the Ni-Ag-Sn compound Ni₃Ag₃Sn₂ (space group P4̄m2, No. 115) was studied in PBE+SOC, where its DOS near E_F (about ±0.2 eV) equals 0.541 states/eV per atom. Within PBEsol, Ba2CoMoO6 (space group Fm-3m) (-1% biaxial strain in the (001) plane) is found to have a volume per atom of 12.7 Å³/atom. When unstrained Ba2CoMoO6 (Fm-3m) is measured, the volume is 13.22 Å³/atom (diffraction). Within LAK, the barium platinum antimonide BaPtSb (space group P6̄m2, No. 187) (remark: doubtful) is found to have a mean carrier speed at the Fermi energy of 4.717 10⁵ m/s. Within SevenNet-l3i5 (machine-learned potential), the Ag-Cu-In compound AgCuIn (space group P3m1, No. 156) (remark: without LO-TO splitting) is found to have a highest phonon wavenumber at q = 0 (without LO–TO splitting) of 158 cm⁻¹. Within PBEsol, 1T-lithium titanium disulfide (space group P3̄m1, No. 164) is found to have a DOS near E_F (about ±0.4 eV) of 0.446 states/eV per atom. ordered Sn₀.₇₅Si₀.₂₅O₂ (space group C2/m, No. 12) (+1% equibiaxial strain in (001)) was studied in PBEsol, where its volume per atom equals 11.1 Å³/atom. CrO₃Sb (space group P4mm, No. 99) was studied in LDA, where its total magnetic moment per atom equals 0.00 μB/atom. the barium protactinium oxide BaPaO₃ (space group Pm3̄m, No. 221) was studied in HSE06, where its largest atomic spin magnetic moment equals 0.952 Bohr magnetons. Within PBE, SnGeCS (space group R3m) (at 4 GPa) is found to have a volume per atom of 19.0 Å³/atom. Within PET-OMat-S (machine-learned potential), the ruthenium niobium molybdenum oxide RuNbMo₂O₁₀ (space group P4mm, No. 99) is found to have a lowest optical phonon frequency at Γ (imaginary shown as negative) of 90.84 cm⁻¹. Within SevenNet-l3i5 (machine-learned potential), C₄Pb₃Si₅ (space group P3m1, No. 156) (at 4 gigapascals) is found to have a volume per atom of 17.3 Å³/atom. Within LDA, ordered GeS₀.₅Te₀.₅ (space group Pm, No. 6) is found to have an electron band mass of 0.26 m_0. rock-salt lithium chloride (space group Fm3̄m, No. 225) was studied in r²SCAN+D3(BJ) (remark: doubtful; without LO-TO splitting), where its highest phonon wavenumber at q = 0 (without LO–TO splitting) equals 256 cm⁻¹. When LiCl (Fm-3m) is measured, the highest zone-centre phonon is 201 cm⁻¹ (film, far-infrared transmission). rubidium chloride (space group Pm3̄m, No. 221) ([110] axis strained uniaxially by +1.2%) was studied in RPBE, where its volume per atom equals 35.1 Å³/atom. Measurements on unstrained RbCl (Fm-3m) find a volume of 35.60 Å³/atom (diffraction). Within SevenNet-0 (machine-learned potential), the cerium yttrium oxide Ce₂YO₃ (space group P3̄m1, No. 164) is found to have a C44 of 80.69 GPa, a ν_VRH of 0.338, a polycrystalline P-wave velocity of 5.682 km/s, a polycrystalline shear wave velocity of 2.810 km/s and a Debye temperature derived from elastic moduli of 380.5 K. BrGe₂H₅Rb₂ (space group P4/mmm, No. 123) was studied in PET-MAD-S 1.6 (machine-learned potential), where its lowest optical phonon frequency at Γ (imaginary shown as negative) equals -1516 cm⁻¹. Within WC, the Nb-W-Re compound NbW₂Re (space group P4mm, No. 99) (remark: doubtful) is found to have a mean carrier speed at the Fermi energy of 4.536 10⁵ m/s. Within PBEsol, the tantalum molybdenum nitride TaMoN₂ (space group P3̄m1, No. 164) (+1.6% equibiaxial strain in (101̄0)) is found to have a DOS near E_F (about ±0.2 eV) of 0.402 states/eV per atom, a mean carrier speed at the Fermi energy of 5.959 10⁵ m/s, a strain energy of 11.45 meV/atom and a mean biaxial stress (tension positive) of 11.50 GPa. Within PBEsol, the Pd-Au-Sn compound Pd₅AuSn₂ (space group Amm2, No. 38) (at 12 gigapascals) is found to have a DOS near E_F (about ±0.2 eV) of 0.341 states/eV per atom. Within HSE06@PBE, indium fluoride (space group R3̄c, No. 167) (at 15 gigapascals) is found to have a theoretical E_gap of 6.59 eV. Measurements on InF3 (R-3c) at ambient pressure find a band gap of 8.2 eV. Within PBEsol, sodium lanthanum sulfide (space group R3̄m, No. 166) is found to have a theoretical smallest direct gap of 2.857 eV. CaSrHfSnO6 (space group Pmmm) was studied in PBE (remark: doubtful), where its hole eff. mass (directional harmonic avg.) equals 1.224 m_0. ordered CuIn₀.₅Ga₀.₅O₂ (space group P3̄m1, No. 164) (+2.4% equibiaxial strain in (0001)) was studied in PBE, where its volume per atom equals 13.3 Å³/atom. Within PBE, B₂Fe₅Si (space group I4/mcm, No. 140) (-0.8% equibiaxial strain in (001)) is found to have a lattice parameter a of 5.463 Å, a cell parameter along the c axis of 10.38 Å, a density of 7.050 g/cm³, an average nearest-neighbour interatomic distance of 2.094 Å, a minimum distance from Si to its nearest neighbors of 2.350 Å and a largest Si–ligand distance in the first coordination shell of 2.596 Å. As measured, unstrained B2Fe5Si (Cr5B3 type, I4/mcm) has a = 5.54, c = 10.32 Å. nickel monosilicide (space group Pmmn, No. 59) (-0.75% equibiaxial strain in (001)) was studied in PBE, where its volume per atom equals 11.6 Å³/atom. When unstrained NiSi (Pnma) is measured, the volume is 12.15 Å³/atom (diffraction). Ca2MgF6 (space group P-3m1) was studied in PET-MAD-S 1.6 (machine-learned potential), where its volume per atom equals 12.3 Å³/atom. greenockite (cadmium sulfide) (-2.4% equibiaxial strain in (112̄0)) was studied in PBEsol, where its lattice parameter a equals 4.086 Å, its cell parameter along the c axis equals 6.559 Å, its density equals 4.932 g/cm³, its average nearest-neighbour interatomic distance equals 2.506 Å, its minimum distance from Cd to its nearest neighbors equals 2.506 Å and its largest Cd–ligand distance in the first coordination shell equals 2.515 Å. Measurements on unstrained CdS (greenockite, P63mc) find a density of 4.9 g/cm³ (298 K). Measurements on unstrained CdS (wurtzite, P63mc) find a = 4.137 Å (300 K). ordered MoS₁.₇₅Se₀.₂₅ (space group P3m1, No. 156) (at 2 gigapascals) was studied in PBE+D3(BJ), where its theoretical smallest direct gap equals 1.333 eV. the rubidium tantalum niobium oxide Rb₃Ta₂NbO₉ (space group P3̄m1, No. 164) was studied in SevenNet-l3i5 (machine-learned potential), where its formation energy from the elements equals -2.49 eV per atom. ordered Ta₀.₅Nb₀.₅VO₅ (space group Pm, No. 6) ([010] axis strained uniaxially by -2%) was studied in MACE-MPA-0 (machine-learned potential), where its volume per atom equals 13.5 Å³/atom. Within SCAN, the Ga-Al compound GaAl₂ (space group P3̄m1, No. 164) is found to have a DOS near E_F (about ±0.2 eV) of 0.356 states/eV per atom and a mean carrier speed at the Fermi energy of 14.18 10⁵ m/s. Within GFN1-xTB (tight binding), the cobalt nickel silicide CoNiSi₄ (space group P4/mmm, No. 123) (-1.2% equibiaxial strain in (001)) is found to have a strain energy of 0.703 meV/atom and a mean biaxial stress (tension positive) of -1.021 GPa.